{"compound": "Cu2O", "space_group": "R-3m", "method": "PBE+D3", "calculated minimum direct energy gap [eV]": 1.044, "measured": "Cu2O (Pn-3m): band gap = 2.0 eV (bulk)"}
{"compound": "HgMg2S3", "space_group": "P6_3mc", "method": "PBE0@PBE", "calculated minimum direct energy gap [eV]": 2.730}
{"compound": "2H-SZn", "method": "r2SCAN meta-GGA", "calculated minimum direct energy gap [eV]": 2.777, "measured": "band gap = 3.91 eV (2H, 2 K, gap at Gamma)"}
{"compound": "AlGa2P3", "space_group": "I-4m2", "system": "-2.4% (001) biaxial strain, out-of-plane dimension fixed", "method": "HSE06@PBE", "calculated minimum direct energy gap [eV]": 2.583}
{"compound": "HfO4Sn", "space_group": "Cmmm", "system": "uniaxial strain ∥ [010]: -1%", "method": "HSE06@PBE", "calculated minimum direct energy gap [eV]": 3.935}
{"compound": "GeO8Ti3", "space_group": "Cmmm", "method": "PBEsol+U", "calculated minimum direct energy gap [eV]": 1.725}
{"compound": "AlB3N4", "space_group": "Imm2", "method": "HSE03", "calculated minimum direct energy gap [eV]": 3.946}
{"compound": "AlLaO6Y2", "space_group": "P3m1", "system": "lattice fixed to that of LaScY2O6", "method": "DFT (PBE)", "calculated minimum direct energy gap [eV]": 2.835}
{"compound": "Ge3N8Si3", "space_group": "R3", "method": "DFT (PBEsol)", "calculated minimum direct energy gap [eV]": 3.120}
{"compound": "GeO8SiSn2", "space_group": "Cmmm", "method": "PBEsol+D3(BJ)", "calculated minimum direct energy gap [eV]": 1.167}
{"compound": "InTe", "system": "ultrathin sheet", "method": "DFT (PBE)", "calculated minimum direct energy gap [eV]": 1.453}
{"compound": "N2OZr2", "space_group": "I4/mmm", "method": "HSE06 hybrid DFT", "calculated minimum direct energy gap [eV]": 3.053}
{"compound": "Pb3Zr2O7", "space_group": "I4/mmm", "system": "at 6 GPa", "method": "HSE06 hybrid DFT", "calculated minimum direct energy gap [eV]": 3.026}
{"compound": "cubic Br3CsPb", "method": "r2SCAN+rVV10", "calculated minimum direct energy gap [eV]": 2.129}
{"compound": "Sr3ZrTi2O9", "space_group": "P4/mmm", "system": "+2% biaxial strain in the (110) plane", "method": "r2SCAN+rVV10", "calculated minimum direct energy gap [eV]": 2.413}
{"compound": "Hf3S3Se7Zr2", "space_group": "P3m1", "system": "-1.5% (0001) biaxial strain", "method": "r2SCAN+D3(BJ)-ATM", "calculated minimum direct energy gap [eV]": 1.244}
{"compound": "xanthoconite Ag3AsS3", "system": "uniaxial strain ∥ [001]: -1%", "method": "HSE06@PBE", "calculated minimum direct energy gap [eV]": 2.753, "measured": "unstrained Ag3AsS3 (R3c): smallest direct gap = 2.17 eV (optical absorption)"}
{"compound": "HgPbSe2", "space_group": "P3m1", "method": "GW (G₀W₀@PBE)", "calculated minimum direct energy gap [eV]": 0.845}
{"compound": "Bi4Mg3Y2", "space_group": "P-43m", "method": "mBJ", "calculated minimum direct energy gap [eV]": 1.567}
{"compound": "S9SeZr5", "space_group": "P3m1", "method": "DFT (PBE)", "calculated minimum direct energy gap [eV]": 0.949}
{"compound": "GeMg2O6Sn", "space_group": "R3", "system": "lattice fixed to that of Mg2TiGeO6", "method": "GW (G₀W₀@PBEsol)", "calculated minimum direct energy gap [eV]": 5.548}
{"compound": "LaScO3", "space_group": "I4/mcm", "method": "r2SCAN meta-GGA", "calculated minimum direct energy gap [eV]": 3.690, "measured": "LaScO3 (Pnma): band gap = 6.0 eV (onset of optical conductivity)"}
{"compound": "La3O6Sc", "space_group": "Pm", "system": "lattice fixed to that of La3YO6", "method": "vdW-DF", "calculated minimum direct energy gap [eV]": 3.813}
{"compound": "beta-Mg2Si", "method": "DFT-LDA", "calculated minimum direct energy gap [eV]": 1.954, "measured": "smallest direct gap = 2.1 eV (fluorite, Γ15 to Γ1 transition, from optical spectra)"}
{"compound": "SSeW", "system": "ultrathin sheet, both in-plane lattice constants changed by +1.6%", "method": "PBE0@PBE", "calculated minimum direct energy gap [eV]": 2.754}
{"compound": "HfSSe", "space_group": "R3m", "method": "GW (G₀W₀@PBE)", "calculated minimum direct energy gap [eV]": 1.698}
{"compound": "Ge3Si", "space_group": "P3m1", "method": "HSE06 hybrid DFT", "calculated minimum direct energy gap [eV]": 0.528}
{"compound": "Hf2O5Sr2Te", "space_group": "I422", "method": "HSE06@PBE", "calculated minimum direct energy gap [eV]": 2.933}
{"compound": "Au3NaS2", "space_group": "C2/m", "method": "HSE06@PBE", "calculated minimum direct energy gap [eV]": 1.920}
{"compound": "Sc2Cd3SnO8", "space_group": "Cm", "system": "+3% uniaxial strain along [001]", "method": "revTPSS", "calculated minimum direct energy gap [eV]": 1.238}
{"compound": "rock-salt BrNa", "space_group": "Fm-3m", "system": "+4.5% (001) biaxial strain", "method": "HSE06 hybrid DFT", "calculated minimum direct energy gap [eV]": 5.206, "measured": "unstrained BrNa (Fm-3m): band gap = 7.1 eV"}
{"compound": "BiSbSeTe2", "system": "ultrathin sheet, both in-plane lattice constants changed by +3%", "method": "DFT (PBEsol)", "calculated minimum direct energy gap [eV]": 0.918}